DFT results

HSEsol gives Li₂GeTe₃ (Cmc2₁) (remark: without LO-TO splitting) a highest optical phonon frequency at Γ of 337 cm^-1. r2SCAN+rVV10 gives Ga₄TeSe₃ (Cm) (remark: without LO-TO splitting) a highest optical phonon frequency at Γ of 302 cm^-1. r²SCAN gives the zinc aluminum oxide ZnAl₁₀O₁₆ (R3m) (remark: without LO-TO splitting) a highest optical phonon frequency at Γ of 891 cm^-1. r²SCAN predicts that K₂VTe₃O₁₂ (R3̄m) (remark: without LO-TO splitting) has a highest optical phonon frequency at Γ of 829 cm^-1. r2SCANh gives ZrGeO4 (I41/a) (remark: without LO-TO splitting) a highest optical phonon frequency at Γ of 812 cm^-1. When ZrGeO4 (I41/a) is measured, the highest zone-centre phonon is 802 cm⁻¹ (powder, Raman spectroscopy). r2SCAN+U predicts that the zinc vanadium oxide ZnV₃O₈ (Iba2) (remark: without LO-TO splitting) has a highest optical phonon frequency at Γ of 1015 cm^-1. r²SCAN gives BaMnTeO6 (P312) (remark: without LO-TO splitting) a highest optical phonon frequency at Γ of 694 cm^-1. r2SCAN+U predicts that Fe3Al2Si3O12 (Ia-3d) (remark: without LO-TO splitting) has a highest optical phonon frequency at Γ of 1040 cm^-1. r²SCAN gives ScCrTeO6 (P321) (remark: without LO-TO splitting) a highest optical phonon frequency at Γ of 745 cm^-1. r2SCANh predicts that ilmenite sodium metaantimonate (remark: without LO-TO splitting) has a highest optical phonon frequency at Γ of 681 cm^-1. r²SCAN predicts that dicalcium stannate (Pbam) (remark: without LO-TO splitting) has a highest optical phonon frequency at Γ of 623 cm^-1. HSE predicts that ZnHf2O5 (Cmcm) (remark: without LO-TO splitting) has a highest optical phonon frequency at Γ of 736 cm^-1. r2SCAN+rVV10 gives the magnesium cadmium telluride MgCdTe₂ (P4̄m2) (remark: without LO-TO splitting) a highest optical phonon frequency at Γ of 260 cm^-1. HSE gives Ca3MoO6 (P21/c) (remark: without LO-TO splitting) a highest optical phonon frequency at Γ of 804 cm^-1. HSE predicts that the copper molybdenum oxide Cu₂MoO₅ (C2/m) (remark: without LO-TO splitting) has a highest optical phonon frequency at Γ of 982 cm^-1. r²SCAN predicts that Na2MgGeO4 (Pc) (remark: without LO-TO splitting) has a highest optical phonon frequency at Γ of 788 cm^-1.